First-principles data

Crystal, Space group, Case, experimental value, Method, Result
ScAu, Pm-3m, -, formation enthalpy = -152 kJ/mol, DFT (PBE), formation energy -0.82 eV/atom
Cs3As, "P6_3cm, no. 185", cell and ions relaxed in r2SCAN+rVV10, -, r2SCANh, computed least direct gap 0.85 eV
Hg3AsS4Br, "P6_3mc, no. 186", -, -, DFT-LDA, volume 23.4 Å³/atom
rock-salt RbCl, -, -, band gap = 8.2 eV (NaCl type), B3LYP, computed least direct gap 6.33 eV
YAlO3, "Pnma, no. 62", -, YAlO3 (P63/mmc): volume = 12.34 Å³/atom (diffraction), DFT (PBE), volume 10.4 Å³/atom
O3-LiCoO2, -, -, "formation enthalpy = -678.1 kJ/mol (powder, 298 K, high-temperature oxide melt drop solution calorimetry)", DFT (PBE), formation energy -1.48 eV/atom
CrB-type YSi, "Cmcm, no. 63", -, -, BLYP, volume 22.6 Å³/atom
alunite (KAl3(SO4)2(OH)6), -, -, volume = 9.42 Å³/atom (diffraction), r2SCAN meta-GGA, volume 9.3 Å³/atom
Mn15Si26, I-42d, -, -, revPBE+D3, formation energy -0.65 eV/atom
Hg3AsS4Cl, "P6_3mc, no. 186", -, band gap = 2.41 eV (optical absorption), vdW-DF2, computed band gap 1.06 eV
Li2MoO3(TeO3), "P2_1/c, no. 14", using the r²SCAN-relaxed structure, -, G0W0 from r2SCAN, computed band gap 5.21 eV
zinc-blende InP, F-43m, -, volume = 25.27 Å³/atom (diffraction), rVV10, volume 26.7 Å³/atom